Simulation summary

| Formula | Space group | System | Method | Remark | Calculated energy band gap [eV] | experiment |
|---|---|---|---|---|---|---|
| Y2ScAg3S6 | P31m, no. 157 | - | r2SCANh | - | 2.95 | - |
| Fe3Ni | R-3m | (0001) surface, 4.0 Å film | HSE06 | - | 0.00 | - |
| Ti2WCu | P4/mmm, no. 123 | - | PBEsol | - | 0.00 | - |
| gallium vanadate (GaVO4) | C2/m, no. 12 | - | r2SCAN+D3(BJ)-ATM | - | 2.57 | - |
| NaAgN2O4 | Fdd2, no. 43 | (010) surface plane, 8.3 Å slab | BLYP | - | 2.00 | - |
| Ca2PdH4 | I4/mmm, no. 139 | (100) surface plane, 7.0 Å slab | PBEsol | doubtful: the gap is so narrow that the bands may be crossed or inverted | 0.04 | - |
| In3GaTeSe3 | - | 2D slab | PBEsol+D3(BJ) | - | 1.31 | - |
| In4Sn | P4/nbm, no. 125 | (101) surface plane, 9.2 Å slab | HSE06 | - | 0.00 | - |
| AuBi2Sb | R-3m | (10-10) surface, 5.0 Å film | HISS | - | 0.00 | - |
| SrCo2GeN | Cmcm, no. 63 | (100) surface plane, 7.8 Å slab | HSE06 | - | 0.00 | - |
| Rb2PdPtO4 | Amm2 | (010) surface, 9.7 Å film | r2SCAN | - | 0.00 | - |
| Rb2AlInAs2O | P1, no. 1 | - | HSE06 | - | 1.98 | - |
| Co2Al5 | R-3m, no. 166 | - | PBEsol | - | 0.00 | - |
| Hf2ZrSSe3Te2 | Cm | - | HSE06+D3(BJ) | - | 0.42 | - |
| Pd2In | Pnma, no. 62 | (010) surface plane, 6.3 Å slab | HSE06 | - | 0.00 | - |
| Sc8AsP5S2 | Immm | - | r2SCAN | - | 0.00 | - |
| Cu3Al | P3m1, no. 156 | (11-20) surface plane, 4.0 Å slab | HSE06 | - | 0.00 | - |
| HfV2Ga4 | I4/mmm, no. 139 | - | HSEsol | - | 0.00 | band gap 0 eV (a metal, no gap) |
| In2S3 | P21/m | (100) surface, 12.4 Å film | HSE06 | - | 1.93 | bulk In2S3 (beta, tetragonal, I41/amd): band gap 2.0 eV (single crystal, optical absorption) |
| Sr2ZnGeN | P21/m | (010) surface, 7.5 Å film | optB88-vdW | - | 0.00 | - |
| WMoSeTe3 | Pmn21, no. 31 | 2D slab, layer count 1 | r2SCAN+rVV10 | - | 1.22 | - |
| NbMoSe4 | Pmma, no. 51 | - | HSE06+D3(BJ) | - | 0.00 | - |
| LiBeSb | P4/nmm, no. 129 | - | DD-RSH-CAM | - | 1.06 | - |
| Ti4TaRu | C2/m, no. 12 | - | LDA | - | 0.00 | - |